DFT results

| compound | symmetry | case | method | computed smallest valence-to-conduction band gap at the same k-point [eV] | expt. |
|---|---|---|---|---|---|
| hafnium(IV) silicate | P2 | - | mBJ | 7.435 | - |
| germanium(II) sulfide | - | 2D sheet, uniaxial ΔL/L_0 = +0.8% along the in-plane direction orthogonal to a shortest lattice vector | HSE06@PBE | 2.111 | - |
| Cd3ZnS4 | Cm | +1.2% [100] uniaxial strain | PBEsol | 1.159 | - |
| GeSi3 | P3m1 | at 2 GPa | GW (G₀W₀@LDA) | 1.217 | - |
| Ge2Si | Imm2 | at 8 GPa | GW (G₀W₀@PBEsol) | 1.425 | - |
| CsInNb2O7 | P4/mmm | at the lattice parameters of CsLaNb2O7 | SCAN | 0.444 | - |
| SnSSe | P-3m1 | - | LDA | 0.847 | - |
| PbZnS2 | R3m | - | PBE | 1.655 | - |
| Ga3AlN4 | Cm | +2.4% [001] uniaxial strain, lateral dimensions fixed | PBEsol | 2.191 | Ga3AlN4 (alloy, P63mc): band gap = 3.95 eV (film, 106 nm, 300 K, spectroscopic ellipsometry) |
| boron antimonide | - | 2D sheet | HSE06@PBE | 0.578 | - |
| PbSiC2 | R3m | - | PBE0@PBE | 2.246 | - |
| Sr2ZrTiO6 | I4/m | - | HSE06 | 4.148 | - |
| anhydrous calcium sulfate | F-43m | -1% [111] uniaxial strain | r2SCAN | 5.722 | - |
| hexagonal trilithium antimonide | - | at 1.5 GPa | PBE | 1.954 | Li3Sb (Fm-3m): smallest direct gap = 3.1 eV (film, optical) |
| Cd3F2Br2Cl2 | Fmmm | -1% [001] uniaxial strain | HSE06@PBE | 3.336 | - |
| CdSnSi2O6 | C2/c | +1.2% biaxial strain parallel to (001) | HSE06@PBE | 4.080 | - |
| HSnPS3 | - | 2D sheet | LDA | 2.127 | - |
| YScInN3 | P3m1 | - | GW (G₀W₀@PBE) | 2.867 | - |
| Mg5ZnO6 | C2/m | +2% biaxial strain parallel to (001) | HSE06@PBE | 5.165 | - |
| Li2GaAlO4 | Pc | +2% biaxial strain parallel to (001) | PBEsol | 3.949 | - |
| GaAlBN3 | Cm | at 16 GPa | rev-vdW-DF2 | 2.508 | - |
| γ-TeO2 | P212121 | +1.5% biaxial strain in the (001) plane | TPSS | 3.239 | unstrained TeO2 (alpha-TeO2 (paratellurite), P41212): smallest direct gap = 3.79 eV (powder, diffuse reflectance spectroscopy) |
| cubic BaTiO3 | Pm-3m | - | HSE06 | 3.287 | band gap = 3.41 eV (thermal gap from high-temperature equilibrium conductivity (above 600 C), conductivity minimum vs PO2) |
| GeSiO4 | Cmmm | +3% biaxial strain in the (001) plane | HSE06@PBE | 4.675 | - |
| lithium niobite | P6_3/mmc | - | HSE06@PBE | 2.431 | - |
| HfZrO4 | P-4m2 | - | PBE0@PBE | 7.057 | - |
| InGa5P3As3 | Pm | -1.5% [100] uniaxial strain | HSE06@PBE | 1.615 | - |
| GeSi2N4 | Cc | +1.6% [100] uniaxial strain, lateral dimensions fixed | PBE | 3.177 | - |
| Zn4SSe2Te | P3m1 | +2.4% biaxial strain parallel to (0001) | HSE06@PBE | 1.249 | - |
| cubic Li3Bi | Fm-3m | - | GW (G₀W₀@PBE) | 1.579 | - |
| Cd3Be3SSe5 | P3m1 | - | PBE | 0.961 | - |
| MnF2 | P42/mnm | on the lattice of FeF2 | PBEsol | 1.928 | unstrained MnF2 (rutile, P42/mnm): band gap = 9.0 eV |